Compound, Space group, System, Functional, Bulk modulus [GPa], observed
PbGd4Se3, I4/mmm, -, DFT (r2SCAN), 70, -
WCr6Pt, Pm-3, -, DFT (r2SCAN), 126, -
Cd3O2Cl2, P21/c, -, DFT (r2SCAN), 75, -
Ta2CrB6, P6/mmm, -, DFT (r2SCAN), 275, -
EuRhSb, Pnma, -, DFT (r2SCAN), 91, -
Sr2Cl3, P42/mcm, NM calculation, DFT (r2SCAN), 28, -
RhTl, P63/mmc, NM calculation, DFT (r2SCAN), 112, -
V2BS, P63/mmc, -, DFT (PBE), 187, -
Hg2O, P6122, -, r2SCAN+rVV10, 46, -
HfFe2Si2, Pbcm, -, DFT (PBE), 189, -
ThCoGe, Pnma, -, DFT (r2SCAN), 96, -
half-Heusler ScPdSb, -, -, r2SCAN+rVV10, 113, -
Lu2AsH3, P-3m1, -, DFT (r2SCAN), 96, -
Pd2ZnAl, P4/mmm, -, DFT (r2SCAN), 163, -
Fe2(TeO3)3, P63/m, -, r2SCAN+U, 30, -
NiGeAs2O6, R3, -, r2SCAN+rVV10, 52, -
TaP, I41md, -, DFT (r2SCAN), 215, bulk modulus = 225 GPa (synchrotron XRD in a diamond anvil cell)
ScPdIn2, Cmcm, -, DFT (r2SCAN), 97, -
NaMn2AlTe4, I-42m, -, r2SCAN+rVV10, 36, -
cubic Laves phase CaAl2, -, -, DFT (r2SCAN), 61, bulk modulus = 47 GPa
VNiP, P-62m, -, DFT (r2SCAN), 201, -
TiTaBe2B2, P63/mmc, -, DFT (r2SCAN), 217, -
Ti3Ni7Al5, R3m, -, DFT (PBE), 150, -
VMoRe2, Fm-3m, NM calculation, DFT (r2SCAN), 315, -